DFT results

InGaAlP3 (Cm, no. 8), -4.5% axial strain along [010] at fixed cross-section; RPBE; conduction-band effective mass 0.34 mₑ
Ca4AsBiO (I4mm, no. 107); LDA; hole effective mass (harmonic mean over directions) 0.258 mₑ
TaTe2 (P63mc); PBE+D3(BJ); near-Fermi-level density of states (DOS, window half-width ≈ 0.4 eV) 0.688 states/eV per atom
MnFePtPd (Pmmm, no. 47), keeping the MnFePtNi lattice; TPSS; calculated band gap 0.00 eV
cubic Na3SbSe4, (001) in-plane biaxial strain of +2.4%, no out-of-plane cell relaxation; HSE06; calculated Eg (direct) 1.945 eV
ScTaO4 (C2/c, no. 15); r2SCAN; minimum distance from Ta to any other atom 1.876 angstrom
HfZrCN (Cm, no. 8), -0.8% strain applied along the [100] axis; PET-OMAD-S (machine-learned potential); mean atomic volume 12.0 Å³/atom
CoPdPt (I4mm), on the lattice of CoPdNi; PBE; total magnetic moment per atom 0.85 μ_B/atom
YGa2InN4 (Pmm2, no. 25); PET-OMat-S+D3(BJ) (machine-learned potential); heat of formation -0.47 eV atom⁻¹
Cs3CrF6 (Fm-3m); PBE+U; mean atomic volume 22.1 Å³/atom
Sn2PtSSe5, freestanding sheet, biaxially strained in plane by +4.5%; PBEsol (remark: doubtful); EA 4.91 eV
BiSb3Te6 (R3m, no. 160); PBE+D3(BJ); cell length a 4.302 angstrom; c 59.91 angstrom; D_calc 6.950 g cm⁻³; ⟨dNN⟩ 3.050 angstrom; shortest Bi–neighbor distance in the first coordination shell 3.060 angstrom; maximum first-shell bond length around bismuth 3.233 angstrom
YLuO3 (R-3c, no. 167); LDA; hole effective mass (harmonic mean over directions) 0.758 mₑ
LaYV2O6 (P-3m1), spins ferromagnetic; PBE; near-Fermi-level density of states (DOS, window half-width ≈ 0.2 eV) 0.448 states/eV per atom; spin polarization near the Fermi level 66.31 %; largest on-site spin moment 1.655 Bohr magnetons
delta-HAlO2 (Pmn2_1, no. 31); PBEsol; lowest optical phonon frequency at Γ (imaginary shown as negative) 275.4 cm-1; average high-frequency dielectric constant 3.242; n∞ (orientational average) 1.800 [measured: HAlO2 (phase not stated): refractive index = 1.65 (at 589 nm, mean index; made by steam hydration of Al2O3; neither diaspore nor boehmite)]
beta-Fe2PO5 (I41/amd); CHGNet 0.3.0 (machine-learned potential); mean atomic volume 11.7 Å³/atom [measured: volume = 11.08 Å³/atom (293 K, diffraction)]
PbHgSeTe (Pmm2); PET-OMAD-S (machine-learned potential) (remark: without LO-TO splitting); top zone-centre optical mode 134 cm-1
In2Al4N3As3 (Cm, no. 8); MACE-MPA-0 (machine-learned potential); heat of formation -0.47 eV atom⁻¹
HgTe (P3221), +1.5% biaxial strain in the (0001) plane; PBE; mean atomic volume 33.8 Å³/atom [measured: unstrained HgTe (F-43m): volume = 33.50 Å³/atom (diffraction)]
Co3PtSi8 (Cmmm, no. 65), external pressure of 4 GPa; SCAN; near-Fermi-level density of states (DOS, window half-width ≈ 0.4 eV) 0.260 states/eV per atom
PtNiCu2Al4 (Pmmm, no. 47), (001) biaxial strain, ε = +2%; PBEsol; cell length a 3.073 angstrom; unit cell dimension b 5.957 angstrom; c 5.745 angstrom; D_calc 7.718 g cm⁻³; ⟨dNN⟩ 2.559 angstrom; shortest Al–neighbor distance in the first coordination shell 2.541 angstrom
Mg3NH3 (Pm-3m, no. 221); PBEsol; ε(0) 12.2
Hg3ZnSe2TeS (Pm, no. 6), (001) biaxial strain, ε = -1%; MACE-MPA-0 (machine-learned potential); mean atomic volume 29.2 Å³/atom
Ti2Ta2NbVC6 (Amm2, no. 38), -3% strain applied along the [001] axis; CHGNet 0.3.0 (machine-learned potential); energy relative to the unstrained structure 8.396 meV per atom; σ (uniaxial, tension positive) -9.111 GPa